Computed values

Cu2Ni5Cr [I4/mmm] / AM05 / net spin moment: 0.18 μB per atom
NiMgN [P4/mmm] / WC (remark: doubtful: the average over energy may be far from the value at the Fermi level itself, and can even change the other way) / mean density of states in a window of roughly ±0.2 eV centred on EF: 0.650 states/eV per atom
Fe6CN2 [P-31m] / SevenNet-0 (machine-learned potential) / average volume per atom: 9.4 Å³ per atom
SnBa6O8 [Fm-3m] / HSE / a-axis lattice constant: 10.75 Å / theoretical density: 5.726 g/cm^3 / average distance from each atom to its closest neighbor: 2.438 Å / shortest bond length from Sn to its first coordination sphere: 2.153 Å / distance from tin to the furthest atom in its first coordination sphere: 2.153 Å
Cu3Fe2Ge [P63/mmc] / GGA-PBEsol / net spin moment: 0.83 μB per atom
rock salt NbC [Fm-3m], [110], [001] shear strain component = +2.25% / r²SCAN / average distance from each atom to its closest neighbor: 2.241 Å / shortest bond length from C to its first coordination sphere: 2.241 Å / distance from carbon to the furthest atom in its first coordination sphere: 2.241 Å
Si2H4O2SSe [Pc], at p = 1 GPa / HSE06+D3 / a-axis lattice constant: 5.545 Å / b: 6.083 Å / lattice parameter c: 8.388 Å / theoretical density: 2.485 g/cm^3 / average distance from each atom to its closest neighbor: 1.580 Å / shortest bond length from Si to its first coordination sphere: 1.460 Å
HfTi4N5 [I4/mmm] / GFN1-xTB (tight binding) / arithmetic mean of the Voigt and Reuss shear moduli: 110.2 GPa / Hill Young's modulus EH: 283.8 GPa / C11: 389.5 GPa / C12: 150.8 GPa / C13: 139.8 GPa / C33: 368.8 GPa; vs experiment: Ti0.8Hf0.2N (alloy, Fm-3m): Young's modulus = 447 GPa (film, Berkovich nanoindentation)
Ga2Sr3As4 [C2/c], biaxially strained by +1.6% in the (100) plane / r²SCAN / average electron effective mass: 0.35 m₀
Ca4H6BrCl [C2/m], +1.5% uniaxial strain along [010] / AM05 (remark: doubtful) / average electron effective mass: 0.70 m₀
Ne [Im-3m] / rMS-RPBEl (remark: doubtful) / harmonic mean of the directional hole effective masses: 5.010 m₀
CoO2 [R-3m] / PBEsol+DMFT / calculated band-gap energy: 0.00 eV
Ti4K2O9 [C2/m], +2.4% [010] uniaxial strain, lateral dimensions fixed / r²SCAN / calculated band-gap energy: 3.49 eV; vs experiment: unstrained Ti4K2O9 (C2/m): band gap = 3.54 eV (optical absorption edge)
HgCd2MgS4 [P3m1] / r²SCAN / average volume per atom: 24.9 Å³ per atom
CoV5Ge2 [P-4m2], in the unit cell of V5CoSi2 / r²SCAN / average distance from each atom to its closest neighbor: 2.372 Å / mean distance d_avg of the 12 nearest atoms from the Ge site: 2.581 Å
Mo4VS4Se6 [P3m1], in the unit cell of VSn4S4Se6 / rev-vdW-DF2 / mean density of states in a window of roughly ±0.4 eV centred on EF: 0.970 states/eV per atom / spin polarization near the Fermi level: 31.88 % / largest local magnetic moment (spin contribution): 1.706 μ_B